DFT results

Q: What does the Hubbard-I limit (on PBEsol, with multiplets scaled to measurement) give for SmAgAs2 (samarium silver arsenide) (Pnma, orthorhombic)?
A: The position of the empty 4f level relative to EF is 1.57 eV and the Hubbard-I lanthanide valency is 3.

Task: estimate the the Hubbard-I limit (on PBEsol, with multiplets scaled to measurement) result for Sm6MoTe2 (samarium molybdenum telluride) (P-62m, hexagonal).
Answer: position of the empty 4f level relative to EF 0.73 eV and Hubbard-I lanthanide valency 3